DFT results

Pt3Se4Te2, nanosheet / r2SCAN meta-GGA / calculated band gap 0.00 eV
rhombohedral In6AlSb7 (R3), fixed Ga6AlSb7 cell / DFT (PBE) / mean distance to the nearest neighbour 2.657 Å / mean distance from the In site to its 4 nearest neighbours 2.716 Å
Co2Pd2Si3Ge (Pm) / DFT (PBE) / volume 13.8 Å³/atom
inverse trirutile Mn2TeO6 (P4_2/mnm) / MACE-MPA-0 (machine-learned potential) / volume 11.6 Å³/atom
cubic Au3Zn (Pm-3m) / SevenNet-l3i5 (machine-learned potential) (remark: without LO-TO splitting) / highest zone-center phonon 128 cm-1
tetragonal HfZrO4 (P-4m2), -1.5% isotropic strain within the (100) plane / r2SCAN meta-GGA / calculated band gap 4.77 eV
tetragonal YNi2B2C (I4/mmm), external pressure of 9 GPa / DFT (PBE) / density of states within about 0.2 eV of the Fermi level 0.450 states/eV per atom / Drude plasma energy (mean over directions) 4.608 eV / Drude plasma energy (in the basal plane) 4.843 eV / Drude plasma energy (along c) 4.097 eV / resistivity times mean free path, ρλ (mean over directions) 10.22 10⁻¹⁶ Ω m² / resistivity times mean free path, ρλ (in the basal plane) 9.273 10⁻¹⁶ Ω m² [measured: YNi2B2C (I4/mmm) at ambient pressure: plasma energy 4.25 eV (reflectance and EELS), plasma energy 4.25 eV (by reflectance and electron energy loss)]
tetragonal LaBiAl2O6 (P4/mmm) / r2SCAN meta-GGA / calculated band gap 3.49 eV
tetragonal YIn2AlN4 (I4/mmm), external pressure of 2 GPa / r2SCAN meta-GGA / calculated band gap 0.77 eV
Cd2Zn2S3Se (P3m1), +1.5% biaxial strain in the (0001) plane, other dimensions held / PBEsol+D3(BJ) / calculated smallest direct gap 0.661 eV
orthorhombic Sr3Mo2CoO9 (Cmcm) / r2SCAN meta-GGA / magnetic moment 0.05 μB/atom
InI, nanosheet / HSE06@PBE / calculated band gap 2.74 eV
tetragonal Ga4AlN5 (I-4m2), +1.5% isotropic strain within the (100) plane / MS2 / electron effective mass 0.16 m_e
BaCdSn2O6 (R3) / DFT (PBEsol) / electron effective mass 0.20 m_e
trigonal CdZn5S6 (P3m1), +2% isotropic strain within the (0001) plane / DFT (PBE) / lattice constant a 3.975 Å / lattice constant c 19.02 Å / density 4.030 g/cm³ / mean distance to the nearest neighbour 2.376 Å / shortest distance from Cd to its first shell of neighbours 2.514 Å / longest distance from Cd to its first shell of neighbours 2.559 Å
rhombohedral PFeNi2O6 (R3) / DFT-LDA / magnetic moment 0.50 μB/atom